DFT results

DFT-HSE06 predicts that the (110) Nb5C2 surface (space group C2/c, #15) (10.0 Å thick film) (remark: doubtful: it includes the strain energy of another functional's geometry) has a surface energy σ of 2.90 J/m². optB88-vdW predicts that Cu substituting for Mg (4-fold site) in Mg3Nb6O11 (space group P-3m1) (1 in 6) (remark: doubtful) has a total spin moment per cell of 0.014 μ_B and a largest local spin magnetic moment μ_spin of 0.003 μ_B. PET-OMAD-S (machine-learned potential) gives Ba6Se3S2 (space group C2, #5) a volume of 36.5 Å^3/atom. DFT-r2SCAN predicts that Ag6Ga4Al2Se9S3 (space group P1, #1) has an orientationally averaged effective hole mass (harmonic average) of 0.415 m₀ and a ΔH_mix relative to Ag3Ga2AlSe6 (I-4) and Ag3Ga2AlS6 (I-4) of 2.568 meV/atom. DFT-r2SCAN gives a Nb_Zr center in YZr2Zn9 (space group C2/m, #12) (substitution level 1/6) a substitutional energy of 0.53 eV. DFT-r2SCAN gives Te substituting for As in K3BAs2 (space group C2/c) (1 in 8) a substitutional energy of 0.56 eV. DFT-HSE06 gives As substituting for N in rock-salt YN (space group Fm-3m) (1 in 27) a calculated maximum bandgap in the neighbourhood of the Fermi energy of 0.811 eV and a calculated ε(lowest unoccupied) − ε(highest occupied) of 0.811 eV. Measurements on undoped YN (Fm-3m) find a band gap of 1.5 eV. DFT (LDA) predicts that the (11-20) LiCeCu2P2 surface (space group P-3m1, #164) (7.9 Å thick film) has an average DOS within approximately ±0.2 eV of the Fermi level of 1.648 states/eV per atom, a spin polarization near E_F of 82.08 % and a largest local spin magnetic moment μ_spin of 0.889 μ_B. DFT-r2SCAN gives MnIr3Al2 (space group P-3m1, #164) (remark: without LO-TO splitting) a highest phonon wavenumber at q = 0 (without LO–TO splitting) of 331 cm^-1. DFT-HSE06 predicts that Sc6Ge2PTe3 (space group C2/m, #12) has a calculated bandgap energy of 0.00 eV. r2SCAN+SOC predicts that the (101) surface of TiTaSi (space group P4/nmm) (9.6 Å film) has an average DOS within approximately ±0.2 eV of the Fermi level of 0.896 states/eV per atom. DFT-PBEsol gives SrLiAgO2 (space group P-4m2, #115) a heat of formation of -1.61 eV atom⁻¹. MS-B86bl predicts that the (110) Au2GaSn2 surface (space group Cmc21, #36) (8.1 Å thick film) has an average DOS within approximately ±0.2 eV of the Fermi level of 0.385 states/eV per atom. DFT-HSE06 gives a (100) slab of SrInN (around 10 Å in thickness, indices relative to the ordered structure's axes, outermost In exchanged for Li) (remark: doubtful: the run may have ended in a false, metastable or unconverged electronic or spin state) an average DOS within approximately ±0.2 eV of the Fermi level of 0.486 states/eV per atom. PET-OMat-S (machine-learned potential) gives Ga2Al2BN5 (space group Imm2, #44) a heat of formation of -0.83 eV atom⁻¹. DFT-r2SCAN predicts that a neutral Te_Cl center in a sheet of SbTeCl (36 atoms/cell) has a total spin moment per cell of 1 μ_B and a largest local spin magnetic moment μ_spin of 0.220 μ_B. DFT-PBEsol predicts that a neutral V_P center in BaPdP (space group P-6m2, #187) (24-atom cell, μ_i = μ_i(pure element)) (remark: doubtful) has a defect formation energy of 2.41 eV. GW (G₀W₀@r2SCAN) gives a neutral S_i center in Pb4SnS5 (space group C2/m, #12) (30 atoms/cell) a calculated maximum bandgap in the neighbourhood of the Fermi energy of 0.895 eV and a calculated ε(lowest unoccupied) − ε(highest occupied) of 0.895 eV. Experimentally, undoped Pb0.8Sn0.2S (alloy, Pnma) has a band gap of 1.22 eV (295 K, diffuse reflectance). optB88-vdW predicts that a neutral S_Se center (site 4 of 7) in Ti2Pt2SSe7 (space group P3m1, #156) (36 atoms/cell) has an average DOS within approximately ±0.4 eV of the Fermi level of 0.344 states/eV per atom. DFT-PBEsol gives Pd4Au2Cu5 (space group C2/m) a volume of 13.6 Å^3/atom. DFT-HSE06 gives the (001) FeGeO3 clinopyroxene surface (space group C2/c, #15) (7.5 Å thick film) a largest local spin magnetic moment μ_spin of 3.597 μ_B. DFT-PBEsol gives Y4Ag4Se3STe4 (space group Cm, #8) an orientationally averaged effective hole mass (harmonic average) of 0.703 m₀ and a ΔH_mix relative to YAgSeTe (R-3m) and YAgSTe (R-3m) of 3.530 meV/atom. DFT-r2SCAN predicts that CaBiTeSeBr (space group C2/m, #12) has a m_e* of 0.28 m₀. DFT-HSE06 predicts that the (010) Cs2SrZn2Se4 surface (space group C2/m, #12) (8.5 Å thick film) has an ionization potential of 4.61 eV. DD-RSH-CAM predicts that RbAgC2 (space group P4/mmm, #123) has a calculated maximum bandgap in the neighbourhood of the Fermi energy of 5.026 eV and a calculated ε(lowest unoccupied) − ε(highest occupied) of 5.026 eV. DFT-r2SCAN gives the (100) LaPtPdGa2 surface (space group P4/nmm, #129) (6.5 Å thick film) a surface energy σ of 1.20 J/m². DFT-r2SCAN predicts that Ti3ZnAl2 (space group P4/mmm, #123) has a volume of 15.7 Å^3/atom. AM05 predicts that Ag9Ga2Sn16 (space group Cm, #8) (long dopant–dopant distance) has an average DOS within approximately ±0.4 eV of the Fermi level of 0.393 states/eV per atom. r2SCAN+D4 predicts that Hg4ZnSe2Te3 (space group Cm, #8) has a calculated ε(lowest unoccupied) − ε(highest occupied) of 0.000 eV. r2SCAN+SOC predicts that a Sb_Ir center in L10 VIr (space group P4/mmm, #123) (substitution level 1/16) has a substitutional energy of 0.96 eV. HISS gives a (11-20) slab of Y2PtAs2 (around 8 Å in thickness, indices relative to the ordered structure's axes, outermost Pt exchanged for Ni) a conduction band minimum below the vacuum level of 3.30 eV. DFT-r2SCAN predicts that the (10-10) CoNiGe surface (space group P-62m, #189) (5.7 Å thick film) has an average DOS within approximately ±0.2 eV of the Fermi level of 0.664 states/eV per atom, a spin polarization near E_F of -35.68 % and a largest local spin magnetic moment μ_spin of 1.702 μ_B.